ZnSe (P63mc) (on the lattice of ZnS) was studied in PBE, where its shear modulus (Hill average) equals 22.78 GPa, its Young's modulus (Hill average) equals 63.88 GPa, its elastic constant C11 equals 139.3 GPa, its elastic constant C12 equals 98.61 GPa and its elastic constant C13 equals 83.85 GPa. Experimentally, unstrained ZnSe (F-43m) has a shear modulus of 29.1 GPa and a Young's modulus of 75.4 GPa (polycrystal, ultrasonic pulse-echo overlap).
tetragonal Sr2HfTiO6 (I4/m) (+3% biaxial strain in the (001) plane) was studied in MACE-MPA-0 (machine-learned potential), where its volume equals 13.6 Å³ per atom.
Within PBEsol, rhombohedral K4AlTaCl12 (R-3m) (+2.4% biaxial strain in the (10-10) plane) is found to have a strain normal to the (10-10) plane of -1.280 %.
Within PBEsol, SnC3O8 (C2/m) (remark: doubtful) is found to have a hole mass (harmonic mean over directions) of 0.636 m_e.
monoclinic Tl2Ti2V2O11 (C2/m) was studied in PBE+U, where its volume equals 12.6 Å³ per atom.
Within r²SCAN, ThCu2Sn2 (P4/nmm) (+1% biaxial strain in the (001) plane) (remark: doubtful) is found to have a shortest distance from Th to its first shell of neighbours of 3.338 Å.
Within AM05, orthorhombic MgGaAlO4 (Imma) is found to have an electron effective mass of 0.32 electron masses.
orthorhombic WVO4 (Pmn21) (+1.5% biaxial strain in the (010) plane) was studied in PBE, where its lattice constant a equals 2.881 Å, its lattice constant b equals 9.396 Å, its lattice constant c equals 4.865 Å, its density equals 7.535 g/cm³, its mean distance to the nearest neighbour equals 1.942 Å and its shortest distance from V to its first shell of neighbours equals 1.915 Å.
gamma-TaNO (+1.6% uniaxial strain along [001]) was studied in PBEsol, where its longest distance from N to its first shell of neighbours equals 2.219 Å and its mean transverse strain equals -0.509 %.
tetragonal FeGa2Te4 (P-42m) (+2% biaxial strain in the (001) plane) was studied in SCAN, where its largest spin moment on one atom equals 3.291 μB.
Within HSE06@PBE, monoclinic Cs2Ag4Cl4IBr (Pm) (-2.4% uniaxial strain along [001]) is found to have a computed band gap of 3.34 eV.
Within r²SCAN, tetragonal BaIrAgIn2 (I4mm) (+0.5% uniaxial strain along [110]) is found to have a volume of 25.4 Å³ per atom.
Within LDA, TiInP2 (P4/mmm) (on the lattice of ScInP2) is found to have a density of states within about 0.2 eV of the Fermi level of 0.659 states/eV per atom, a mean Fermi velocity of 4.422 10⁵ m/s and a largest spin moment on one atom of 0.000 μB.
Within PBE, orthorhombic ordered Cd0.5Hg0.5Te (Pmn21) is found to have a density of 6.448 g/cm³, a mean distance to the nearest neighbour of 2.871 Å, a lattice constant a of 4.688 Å, a lattice constant b of 8.110 Å, a lattice constant c of 7.697 Å and a mean distance from the Te site to its 4 nearest neighbours of 2.875 Å.
Within MACE-MPA-0+D3(BJ) (machine-learned potential), trigonal Sn2GeSe6 (P-31m) (+2.4% biaxial strain in the (0001) plane) is found to have a volume of 24.7 Å³ per atom.
orthorhombic barium metatitanate (BaTiO3) (Amm2) (+2% biaxial strain in the (001) plane) was studied in PBEsol, where its computed band gap equals 2.11 eV. Measurements on BaTiO3 (P4mm) find a band gap of 3.2 eV (undoped).
Ca2ScNbO6 (Pmm2) was studied in PBEsol, where its volume equals 13.1 Å³ per atom.
monoclinic LiVF5 (C2/c) was studied in PBE+U, where its volume equals 13.9 Å³ per atom.
Within PBE, rhombohedral CrW3N4 (R-3m) is found to have a volume of 10.0 Å³ per atom.
GaAl (R-3m) was studied in PBE, where its lattice constant a equals 2.973 Å, its density equals 4.559 g/cm³, its mean distance to the nearest neighbour equals 2.871 Å, its shortest distance from Ga to its first shell of neighbours equals 2.871 Å and its longest distance from Ga to its first shell of neighbours equals 2.973 Å.
Within PBE+D3(BJ), indium monophosphide (InP) (+3.6% shear strain between [110] and [001]) is found to have a lowest optical phonon at the zone centre (negative if imaginary) of 296.2 cm⁻¹.
Within PET-OMat-S (machine-learned potential), CuPt-ordered In0.5Ga0.5Sb (R3m) (+2% biaxial strain in the (0001) plane, other dimensions held) is found to have a lowest optical phonon at the zone centre (negative if imaginary) of 33.39 cm⁻¹.
Within r²SCAN, rhombohedral InAlS3 (R-3) is found to have a density of 4.024 g/cm³, a mean distance to the nearest neighbour of 2.429 Å, a lattice constant a of 6.296 Å, a lattice constant c of 17.16 Å and a mean distance from the S site to its 3 nearest neighbours of 2.460 Å.
trigonal Si2CGe (P3m1) (+1.6% biaxial strain in the (11-20) plane) was studied in PBE, where its volume equals 15.8 Å³ per atom.